Simulation summary

Compound & Symmetry & System & Theory & Remark & Result & observed \\
\hline
rhombohedral Cd$_7$S$_2$Te$_5$ & R3m, rhombohedral & - & HSE06 & - & calculated widest gap in the density of states around E$_F$ 0.976 eV; calculated highest occupied to lowest unoccupied eigenvalue gap 0.976 eV & - \\
tetragonal Rb$_2$K$_2$Mg$_4$BiSb$_3$ & I4mm, tetragonal & - & HSE06 & doubtful: it includes the strain energy of another functional's geometry & mixing energy relative to RbKMg$_2$Bi$_2$ and RbKMg$_2$Sb$_2$ in the P4mm structure 0.683 meV/atom & - \\
triclinic ordered AgZnIn$_{0.5}$Ga$_{0.5}$S$_3$ & P1, triclinic & - & r²SCAN & - & volume per atom 22 A^3/atom & - \\
Ru3B & Cmcm & (110) surface, 10.6 Å film & r²SCAN & - & surface energy 3.5 J/m^2 & - \\
LaPdSn2 & Cmcm & (100) surface, 9.0 Å film & HISS & - & calculated E$_g$ 0.0 eV & - \\
VPd3Au12 & P4/mmm & - & r²SCAN & - & mean density of states in a window of roughly ±0.4 eV centred on E$_F$ 0.437 states/eV per atom; near-E$_F$ spin polarization 23.71 %; max. atomic spin moment m$_s$ 2.623 μ_B & - \\
triclinic CoNiAl$_{12}$ intermetallic & P$\bar{1}$, triclinic & - & MS2 & - & mean density of states in a window of roughly ±0.4 eV centred on E$_F$ 0.386 states/eV per atom & - \\
Hf2PtS3Se3 & - & sheet & HSE06 & - & calculated widest gap in the density of states around E$_F$ 1.745 eV; calculated highest occupied to lowest unoccupied eigenvalue gap 1.745 eV & - \\
cubic RhAsTe & P2$_1$3, cubic & (001) surface plane, 12.3-Å-thick slab & OFR2 & doubtful: it includes the strain energy of another functional's geometry & surface energy 1.0 J/m^2 & - \\
hexagonal hafnium palladium germanide HfPdGe & P6$_3$mc, hexagonal & - & rev-vdW-DF2 & - & mean density of states in a window of roughly ±0.4 eV centred on E$_F$ 0.258 states/eV per atom & - \\
monoclinic strontium rhodium arsenide SrRh$_2$As$_2$ & P2$_1$/c, monoclinic & (001) surface plane, 4.2-Å-thick slab & MACE-MPA-0 (machine-learned potential) & - & surface energy 0.7 J/m^2 & - \\
orthorhombic ordered Ba$_{0.75}$Sr$_{0.25}$Se$_{0.25}$Te$_{0.75}$ & Amm2, orthorhombic & - & PET-OMAD-S (machine-learned potential) & - & v$_t$ (polycrystal) 1.884 km/s; Debye temperature from elastic constants 184.3 K & - \\
ZrAgAl intermetallic & - & slab model of the (001) surface, thickness t ≈ 11 Å (ordered-cell indices), Au substitution at the outermost Ag sites & r²SCAN & - & E$_{vac}$ − E$_F$ 4.0 eV & - \\
orthorhombic ordered Zr$_{0.5}$Ti$_{2.5}$Co$_2$Si$_3$ & Amm2, orthorhombic & - & HSE06 & - & calculated E$_g$ 0.0 eV & - \\
trigonal La$_2$Pt$_3$NiIn$_2$ intermetallic & P3m1, trigonal & (11$\bar{2}$0) surface plane, 6.9-Å-thick slab & r²SCAN & - & mean density of states in a window of roughly ±0.2 eV centred on E$_F$ 0.541 states/eV per atom & - \\
trigonal Ga$_3$N$_2$As & P3m1, trigonal & - & r²SCAN+SOC & - & mean density of states in a window of roughly ±0.4 eV centred on E$_F$ 0.080 states/eV per atom & - \\
monoclinic Si & C2/m, monoclinic & neutral silicon vacancy (site 2 of 3), 54-atom supercell, referenced to the pure elements & HSE06 & doubtful: it includes the strain energy of another functional's geometry & defect formation enthalpy ΔH$_f$ 4.2 eV & - \\
monoclinic lithium aluminum gallium oxide Li$_3$AlGa$_2$O$_6$ & Cm, monoclinic & - & PBEsol & doubtful & static dielectric constant ε$_0$ 10 & - \\
Mg9InSn2 & P4/mmm & Zn substituting for In, 1 in 4 & HSE06 & - & mean density of states in a window of roughly ±0.4 eV centred on E$_F$ 0.330 states/eV per atom & - \\
perovskite YVO$_3$ & Pnma, orthorhombic & - & r²SCAN & - & mean density of states in a window of roughly ±0.4 eV centred on E$_F$ 0.206 states/eV per atom; near-E$_F$ spin polarization 100 %; max. atomic spin moment m$_s$ 1.617 μ_B & ordered moment = 1.72 μB (low-temperature perovskite phase (below 75 K), single crystal, for V, neutron diffraction magnetic refinement) \\
tetragonal potassium rhodium phosphide KRh$_2$P$_2$ & I4/mmm, tetragonal & (101) surface plane, 7.4-Å-thick slab & HSE06 & - & mean density of states in a window of roughly ±0.2 eV centred on E$_F$ 0.539 states/eV per atom & - \\
hexagonal niobium aluminum carbide Nb$_4$AlC$_3$ & P6$_3$/mmc, hexagonal & oxygen atom occupying a carbon lattice site (site 1 of 2), O doping level: 4.17% & r²SCAN & - & unit cell dimension a 3.146 Å; cell parameter along the c axis 24.24 Å; ⟨d$_{NN}$⟩ (dopant site, 6-fold coordination) 2.338 Å; lattice volume change on a per-atom basis 0.115 % & - \\
tetragonal silver aluminum oxide AgAlO$_2$ & I$\bar{4}$2d, tetragonal & - & PBEsol+D3 & - & formation energy from the elements -1.9 eV/atom & - \\
monoclinic strontium copper fluoride Sr$_2$CuF$_8$ & C2/m, monoclinic & - & PBEsol & - & volume per atom 15 A^3/atom & - \\